Computed values

[DFT-r2SCAN] BeZnSe₂ (space group R3m), ε = +3% along [0001], all other strain components zero: total energy per atom referenced to zero strain = 7.841 meV atom⁻¹, uniaxial tensile stress (negative in compression) = 4.220 GPa
[DFT-PBEsol] In₇P₄As₂Sb (space group R3m): incompressibility = 58 GPa
[DFT-HSE06] Ba3SrNb2O9 (space group P-3m1), -4.5% biaxial strain in the (10-10) plane, other dimensions held: calculated band gap Eg = 4.52 eV
[MACE-MPA-0 (machine-learned potential)] Cd₂Si₃GeO₁₀ (space group P1̄): incompressibility = 145 GPa
[LAK] LiFeO₂ (space group C2/m): maximum local spin moment = 4.136 μB; vs experiment: LiFeO2 (tetragonal, I41/amd): ordered moment 4.5 μB (for Fe, 77 K)
[DFT (LDA)] CoAgTe₄ (space group P2/m): lowest zone-center optical phonon frequency (negative if imaginary) = 68.11 cm⁻¹
[GFN1-xTB (tight binding)] ZrPt2SSe5 (space group P3m1), +1.5% uniaxial strain along [0001] (remark: doubtful: it relaxed to a cell whose proportions differ from the given one's by over 8%): density of states within about 0.2 eV of the Fermi energy = 0.710 states/eV per atom, total energy per atom referenced to zero strain = 0.652 meV atom⁻¹, uniaxial tensile stress (negative in compression) = 0.853 GPa
[DFT-r2SCAN] Ba₂GaSbO₆ (space group Fm3̄m) (remark: without LO-TO splitting): highest optical phonon frequency at Γ = 720 cm⁻¹
[DFT-r2SCAN] beta-Mg₂Si (remark: without LO-TO splitting): highest optical phonon frequency at Γ = 286 cm⁻¹; vs experiment: highest zone-centre phonon 266.9 cm⁻¹ (300 K, infrared-active TO mode)
[r2SCAN+rVV10] CaPbO₃ (space group C2/m): volume per atom = 15.1 Å3/atom
[DFT-PBEsol] MgHg₃S₂Te₂ (space group Pm) (remark: without LO-TO splitting): highest optical phonon frequency at Γ = 342 cm⁻¹
[DFT-PBEsol] Al₂CO (space group P4̄m2): volume per atom = 11.1 Å3/atom
[DFT-PBEsol] YTi₂Al₄ (space group I4/mmm): room-temperature resistivity = 46.3 μΩ cm
[DFT-r2SCAN] FrYSe₂ (space group R3̄m), -0.8% [112̄0] uniaxial strain: lowest zone-center optical phonon frequency (negative if imaginary) = 47.28 cm⁻¹
[r2SCAN+rVV10] LiBaSrCuO₄ (space group Pmmm) (remark: doubtful): me* = 1.36 m_0
[DFT-PBEsol] YRuIn5 (space group P4/mmm): incompressibility = 82 GPa
[r2SCAN+SOC] Ga₇NAs₆ (space group R3m) (remark: doubtful: it includes the strain energy of another functional's geometry): enthalpy of formation = -0.33 eV per atom
[DFT-r2SCAN] Cu₂PS₄ (space group I4̄2m): volume per atom = 19.4 Å3/atom
[DFT-PBEsol] TiRhAl₆ (space group P4/mmm): density of states within about 0.2 eV of the Fermi energy = 0.275 states/eV per atom, Voigt–Reuss–Hill shear modulus = 75.33 GPa, Hill Young's modulus EH = 188.7 GPa, elastic constant C11 = 205.8 GPa, elastic constant C12 = 78.35 GPa, elastic constant C13 = 95.06 GPa
[DFT-PBEsol] Sn₇C (space group Pm), applied [001]–[010] shear of +1.8%: calculated band gap Eg = 0.00 eV
[optB88-vdW] β-Nb₂C (space group P3̄1m): density of states within about 0.4 eV of the Fermi energy = 0.519 states/eV per atom
[DFT-r2SCAN] Cs4CdHgBr2 (space group Amm2): density of states within about 0.4 eV of the Fermi energy = 0.409 states/eV per atom, highest zone-center phonon frequency of the computed cell = 101.2 cm⁻¹, ΔH_mix relative to Cs₂HgBr (Cmcm) and Cs₂CdBr (Cmcm) = -1.044 meV atom⁻¹
[WC] HfPt (space group P21/m) (remark: doubtful: it includes the strain energy of another functional's geometry): enthalpy of formation = -1.13 eV per atom; vs experiment: HfPt (Cmcm): formation enthalpy -226 kJ/mol, or -1.171 eV/atom (experimental value quoted from Gachon et al.)
[PBEsol+U] CrGaNb₂O₈ (space group C2/m): total magnetic moment per atom = 0.25 Bohr magnetons per atom